Compound; Symmetry; Case; lab value; Method; Remark; Result
CdHg3STe3; Amm2; -0.8% biaxial strain in the (001) plane; -; HISS; -; computed smallest direct gap 0.478 eV
Ti3RuCN3; P4mm; -; -; HSE06 hybrid DFT; -; density of states within about 0.2 eV of the Fermi level 0.165 states/eV per atom
In5GaSb6; P-4m2; -; -; HSE06 hybrid DFT; -; computed band gap 0.27 eV
monoclinic HfO2; P21/c; -; Debye temperature = 484 K (polycrystal, from elastic constants, from sonic-resonance elastic moduli); DFT (PBEsol); -; elastic Debye temperature 471.1 K
MgSe; R3m; +3% uniaxial strain along [1-100]; -; r2SCAN meta-GGA; -; mean transverse strain -1.010 %
Hg2Mg4SeTe5; P3m1; +1.6% uniaxial strain along [11-20], other dimensions held; -; r2SCAN meta-GGA; -; "energy relative to the unstrained cell 1.512 meV/atom; uniaxial stress, positive in tension 0.894 GPa"
LaSeS; Cm; -; -; DFT (PBEsol); -; static dielectric constant 15.6
KBe2BO3F2; R32; -; volume = 11.78 Å³/atom (diffraction); DFT (PBEsol); -; volume 11.8 Å³/atom
In2AsAlSb4; Pm; -; -; DFT (PBEsol); without LO-TO splitting; highest zone-center phonon frequency 313 cm-1
Na2AuH5; I4mm; -; -; PBEsol+D3; -; "hole mass (harmonic mean over directions) 0.554 m_e; shear modulus (Hill average) 13.54 GPa; Young's modulus (Hill average) 33.96 GPa; elastic constant C11 38.96 GPa; elastic constant C12 14.10 GPa"
Hf6Al3C2N; C2/m; -; -; rev-vdW-DF2; -; density of states within about 0.4 eV of the Fermi level 0.317 states/eV per atom
SnSb2Te4; R-3m; -1.5% uniaxial strain along [1-100], other dimensions held; -; TASK; -; computed smallest direct gap 0.500 eV
Lu3InC2F4; Cm; -; -; DFT (PBEsol); -; "shear modulus (Hill average) 58.23 GPa; Young's modulus (Hill average) 145.2 GPa; Poisson's ratio (Hill average) 0.247; longitudinal speed of sound in a polycrystal 4.388 km/s; transverse speed of sound in a polycrystal 2.545 km/s"
CaRhSn5; P4/mmm; -; -; HSE06 hybrid DFT; -; "elastic constant C33 100.4 GPa; elastic constant C44 27.76 GPa; Poisson's ratio (Hill average) 0.308; longitudinal speed of sound in a polycrystal 3.830 km/s; transverse speed of sound in a polycrystal 2.018 km/s; elastic Debye temperature 232.3 K"
Pb7Se2Te5; C2/m; -; -; CAM-B3LYP; -; computed smallest direct gap 3.304 eV
Ba4AsCl5; Immm; -; -; r²SCAN+D3(BJ)-ATM; -; static dielectric constant 9.0
TlGaAlP3; P3m1; -; -; PBEsol on HSE06 bands+SOC; -; "electron mobility at 300 K (mean over directions) 2149 cm²/(V s); electron mobility at 300 K (in the basal plane) 2284 cm²/(V s); electron mobility at 300 K (along c) 1878 cm²/(V s); hole mobility at 300 K (mean over directions) 159.4 cm²/(V s); hole mobility at 300 K (in the basal plane) 224.6 cm²/(V s); hole mobility at 300 K (along c) 28.98 cm²/(V s)"
Na3Ag2AuF6; C2/m; -0.8% biaxial strain in the (001) plane; -; DFT (PBEsol); -; static dielectric constant 5.8
GaAl4N5; Imm2; +1% uniaxial strain along [100], other dimensions held; -; DFT (PBEsol); -; "energy relative to the unstrained cell 1.235 meV/atom; uniaxial stress, positive in tension 3.861 GPa"
BaMgHg2Al2; P-3m1; -; -; DFT (PBEsol); without LO-TO splitting; highest zone-center phonon frequency 252 cm-1
KN3; R-3m; -; -; DFT (PBEsol); -; "hole mass (harmonic mean over directions) 2.176 m_e; shear modulus (Hill average) 4.39 GPa; Young's modulus (Hill average) 12.20 GPa; elastic constant C11 22.28 GPa; elastic constant C12 10.65 GPa"
CdZn3Se3Te; R3m; -; -; HSE06 hybrid DFT; -; volume 26.0 Å³/atom
AgAl; I4_1/amd; -; -; r²SCAN-L; -; computed band gap 0.00 eV
NiAl; Pmmn; -; "NiAl (Pm-3m): shear modulus = 71.5 GPa (polycrystal, 295 K); NiAl (Pm-3m): Young's modulus = 188 GPa (polycrystal, 298 K), Poisson's ratio = 0.318 (ultrasonic pulse-echo)"; r2SCAN meta-GGA; -; "density of states within about 0.4 eV of the Fermi level 0.433 states/eV per atom; shear modulus (Hill average) 74.32 GPa; Young's modulus (Hill average) 194.7 GPa; energy relative to the CsCl type structure 74.35 meV/atom; Poisson's ratio (Hill average) 0.310; longitudinal speed of sound in a polycrystal 6.705 km/s"